Simulation summary

formula, symmetry, theory, formation energy per atom [eV/atom], measured
orthorhombic TiB, #62, "PET-MAD (a learned potential that was trained on r2SCAN), at its own relaxed structure and not DFT's", -0.92, "formation enthalpy = -160.25 kJ/mol, or -0.83042 eV/atom (single crystal, 298.15 K, reduced from 2340 K using estimated entropy and heat capacity; uncertainty 38 kJ/mol, Knudsen effusion mass spectrometry)"
MoPt2-type VPt2, Immm, r²SCAN, -0.61, formation enthalpy = -111.6 kJ/mol (direct synthesis calorimetry at 1473 K)
Ni3Ti-type HfPd₃, -, optB88-vdW, -0.88, "formation enthalpy = -354 kJ/mol (powder, direct synthesis calorimetry)"
tetragonal MnSn₂, #140, r2SCAN+D3, -0.03, "formation enthalpy = -27.4 kJ/mol, or -0.0947 eV/atom (tetragonal, 298 K)"
Ti2Ga, P63/mmc, r2SCAN+rVV10, -0.47, "formation enthalpy = -117 kJ/mol (powder, 298 K, direct synthesis calorimetry)"
cubic Laves phase HfZn₂, -, BLYP, -0.13, -
defect pyrochlore AgSbO₃, -, r2SCAN+rVV10, -1.20, -
cubic HoN, #225, revPBE, -1.57, formation enthalpy = -356 kJ/mol (rock salt)